* CaLaCd2Si2 in #44: rVV10 (remark: doubtful: it includes the strain energy of another functional's geometry) formation energy from the elements -0.3 eV/atom
* CsK2YNb2O8 in #164: DFT-PBEsol total (electronic + ionic) dielectric constant 11
* MgYAl4 in #71: DFT-PBEsol formation energy from the elements -0.3 eV/atom
* Rb2K2BeAsP in #160, -1% strain applied along the [11-20] axis: DFT-PBEsol (remark: without LO-TO splitting) highest Γ-point phonon frequency 823 cm⁻¹
* SnGeSiO6 in #149: MACE-MPA-0+D3(BJ) (machine-learned potential) softest optical mode frequency at q = 0 (negative if unstable) 198.1 cm⁻¹
* rhombohedral MoS2, external pressure of 4 GPa: HSE06+D3(BJ) computed E_g^dir 2.454 eV
* Zr3NbC2N2 in P-6m2: DFT-PBEsol C33 539.7 GPa, C44 136.4 GPa, Poisson's ratio from the Hill-averaged bulk and shear moduli 0.249, polycrystalline longitudinal sound velocity 8.065 km s⁻¹, transverse acoustic velocity v_T in polycrystalline form 4.665 km s⁻¹, θ_D^el 677.3 K
* Nb3S5Se in P3m1: DFT (LDA) (remark: doubtful: it includes the strain energy of another functional's geometry) formation energy from the elements -1.1 eV/atom
* Ti5In in P-62m, -0.5% biaxial strain in the (0001) plane: hybrid DFT (HSE06) computed band gap 0.0 eV
* InGaAlBN4 in #82: DFT (LDA) computed band gap 1.9 eV
* TaPd3 in #194: DFT (r2SCAN) density ρ 13.65 g/cm3, nearest-neighbor distance averaged over all atoms 2.733 Å, lattice constant a 5.503 Å, lattice parameter c 4.641 Å, average Pd-site bond length (12 nearest neighbors) 2.783 Å
* Mg2In in P-62m: hybrid DFT (HSE06) (remark: doubtful) density of states within about 0.2 eV of the Fermi energy 0.268 states/eV per atom
* Al2C in #194: rVV10 softest optical mode frequency at q = 0 (negative if unstable) 90.22 cm⁻¹
* pyrite FeS2 in #205, external pressure of 10 GPa: DFT (r2SCAN) lattice constant a 5.303 Å, density ρ 5.344 g/cm3, nearest-neighbor distance averaged over all atoms 2.157 Å, shortest center-to-vertex distance in the S coordination polyhedron 2.129 Å, longest S–neighbour distance in the first coordination sphere 2.215 Å, volume change -5.453 %; vs experiment: FeS2 (pyrite, Pa-3) at ambient pressure: a = 5.429 Å (natural mineral, XRD Rietveld), density = 4.9 g/cm³
* In2AlAs3 in #156: DFT (r2SCAN) (remark: without LO-TO splitting) highest Γ-point phonon frequency 356 cm⁻¹
* OsIr7 in #225: DFT-PBEsol (remark: without LO-TO splitting) highest Γ-point phonon frequency 196 cm⁻¹
* ordered Ga0.4Al0.2In0.4N in #160: hybrid DFT (HSE06) electron effective mass m* 0.17 m_e
* hexagonal GaTe in #194, -2.4% strain applied along the [1-100] axis: rVV10 (remark: without LO-TO splitting) highest Γ-point phonon frequency 268 cm⁻¹; vs experiment: GaTe (P63/mmc): highest zone-centre phonon = 287.1 cm⁻¹ (film, micro-Raman)
* NbOsSb in #216: MACE-MPA-0 (machine-learned potential) softest optical mode frequency at q = 0 (negative if unstable) 163.4 cm⁻¹
* ZrVZn in #129, external pressure of 2.5 GPa: SG4 atomic volume 16 A^3/atom
* La2ScSbTe6 in #8: r2SCAN+D3(BJ)-ATM (remark: doubtful) direction-averaged hole mass m_h (harmonic mean) 1.127 m_e
* Ti2MoAu in #40: BEEF-vdW (remark: doubtful: the average over energy may be far from the value at the Fermi level itself, and can even change the other way) density of states within about 0.2 eV of the Fermi energy 0.843 states/eV per atom
* BeCuAgGeS4 in #82: MACE-MPA-0 (machine-learned potential) atomic volume 19 A^3/atom
* ScGaWO6 in P-31c: MACE-MPA-0+D3(BJ) (machine-learned potential) Hill-averaged shear modulus G_H 82.18 GPa, VRH Young's modulus 214.2 GPa, C11 326.8 GPa, C12 148.4 GPa, C13 113.7 GPa, C33 248.9 GPa
* Zr4CoPd in P4/mmm: DFT (r2SCAN) net magnetization 0.2 Bohr magnetons per atom
* V5Al in Cmmm, at 10 GPa: PET-OMat-S (machine-learned potential) atomic volume 13 A^3/atom
* Sr3InO in #221, -2% isotropic strain within the (001) plane: BEEF-vdW (remark: doubtful) E_strained − E_unstrained 3.094 meV per atom
* Pt2CdCu in #123: PBEsol+SOC atomic volume 15 A^3/atom
* BaCdAu2Zn in #22: SevenNet-l3i5 (machine-learned potential) atomic volume 25 A^3/atom
* Zn2Ga2Sn2Sb5As in C2: PET-OMat-S (machine-learned potential) (remark: without LO-TO splitting) highest Γ-point phonon frequency 204 cm⁻¹
* delafossite YCuO2 in R-3m, +3% shear strain between [11-20] and [1-100]: DFT (r2SCAN) softest optical mode frequency at q = 0 (negative if unstable) 122.4 cm⁻¹
* NbW2MoB4 in #38: r2SCAN+D3(BJ) density of states within about 0.2 eV of the Fermi energy 0.337 states/eV per atom